Simulation summary

[r²SCAN] ordered W0.375Mo0.625N (space group Cm), neutral N-site vacancy (site 5 of 6), 32-atom cell: electronic density of states near the Fermi level (within about 0.4 eV) = 0.375 states/eV per atom
[WC+SOC] MgCd2Cl6 (space group P-31m), sheet, 3 layers (remark: doubtful): hole effective mass mh* harmonically averaged over directions = 1.323 m₀
[PBE] MgZnCd4O6 (space group P3m1): mass density = 5.740 g/cm^3, average nearest-neighbor distance ⟨dNN⟩ = 2.102 Å, lattice constant a = 3.507 Å, unit-cell edge length c = 17.25 Å, mean bond length at the Zn site for 4-fold coordination = 2.063 Å, mean bond length at the Cd site for 4-fold coordination = 2.200 Å
[PET-OMat-S+D3(BJ) (machine-learned potential)] Pt3SSe5 (space group P31m), isolated sheet, 3 layers: cleaving energy = 0.73 J m-2
[r²SCAN] TaPtS3Se (space group Pm): electronic density of states near the Fermi level (within about 0.2 eV) = 0.544 states/eV per atom
[PBE] Ag (space group Fm-3m), (111) surface, 4.7 Å film (remark: doubtful): electronic density of states near the Fermi level (within about 0.2 eV) = 0.299 states/eV per atom
[r2SCAN+rVV10] RuCoNi (space group P3m1), Au substitutional on Ru, 25% Au: electronic density of states near the Fermi level (within about 0.4 eV) = 1.061 states/eV per atom, spin polarization near the Fermi level = -45.18 %, total magnetization of the cell = 12.13 Bohr magnetons, highest spin moment of any atom = 2.045 Bohr magnetons
[PBE] (11-20) rhombohedral Sb surface, 8.8 Å film: E_vac − EF = 4.32 eV [expt.: Sb (R-3m): work function 4.7 eV]
[r²SCAN] (100) HInO2 surface (space group Pmn21), 6.7 Å film: EA = 4.71 eV
[r²SCAN] ordered Al0.1In0.1Ga0.8Sb (space group Pm): computed energy band gap = 0.37 eV
[LDA] WMoAl10 (space group P312), neutral Al vacancy (site 2 of 5), 36-atom cell: electronic density of states near the Fermi level (within about 0.4 eV) = 0.284 states/eV per atom
[MACE-MPA-0+D3(BJ) (machine-learned potential)] Al3Sb2P (space group I-4m2): volume per atom = 25.6 Å³ per atom
[LDA] (010) M'-type YTaO4 surface, 16.6 Å film: computed smallest direct gap = 4.127 eV [expt.: bulk YTaO4 (C2/c): band gap 5.0 eV (transmittance)]
[MACE-MPA-0 (machine-learned potential)] NbWSe4 (space group P-6m2), Mo substitutional on W, 1 in 4 (remark: doubtful: it includes the strain energy of another functional's geometry): substitutional energy = -0.32 eV
[SevenNet-0 (machine-learned potential)] YInO3 (space group C2/m): volume per atom = 14.6 Å³ per atom [expt.: YInO3 (P63cm): volume 13.86 Å³/atom (diffraction)]
[vdW-DF-cx] (111) Al2Ti surface (space group Fm-3m), 14.2 Å film (remark: doubtful: the cells may differ in a second way, such as a distortion that only some of them made, so their differences needn't come from the stated change): E_vac − EF = 2.64 eV
[GLLB-SC] (100) ordered Ga0.5Al0.5N surface (space group Pmn21), 6.3 Å film: computed smallest direct gap = 4.578 eV
[PBE+D3(BJ)] ordered In0.25Ga0.75Se0.75S0.25 (space group P3m1), neutral S-site vacancy, 32-atom cell: average outward relaxation of the first-neighbor shell around the defect = -0.112 Å, maximum host-atom displacement Δr_max = 0.113 Å
[PET-OMat-S (machine-learned potential)] FeCo2Ni (space group Pmm2): volume per atom = 10.6 Å³ per atom
[vdW-DF-cx] NiCu2 (space group Fm-3m), Mn substitutional on Ni, 1 in 8 (remark: doubtful: it includes the strain energy of another functional's geometry): substitutional energy = 0.61 eV
[PBE+D3(BJ)] BiSbTe3 (space group R3m): lattice constant a = 4.322 Å, unit-cell edge length c = 29.97 Å, mass density = 7.330 g/cm^3, average nearest-neighbor distance ⟨dNN⟩ = 3.058 Å, mean layer spacing = 9.990 Å
[PBE+D3(BJ)] InS (space group P63/mmc): heat of formation = -0.59 eV per atom [expt.: InS (Pnnm): formation enthalpy -140 kJ/mol (298 K, thermochemical tables)]
[PW91] In5AlP3As3 (space group P3m1): computed widest DOS gap near the Fermi level EF = 0.374 eV, computed occupied-unoccupied gap = 0.374 eV
[PBEsol] Ga3Al3Sb2P4 (space group Cm): mass density = 3.989 g/cm^3, average nearest-neighbor distance ⟨dNN⟩ = 2.404 Å, lattice constant a = 13.29 Å, lattice constant b = 4.013 Å, unit-cell edge length c = 11.34 Å, angle between the a and c axes of the conventional cell = 115.2 °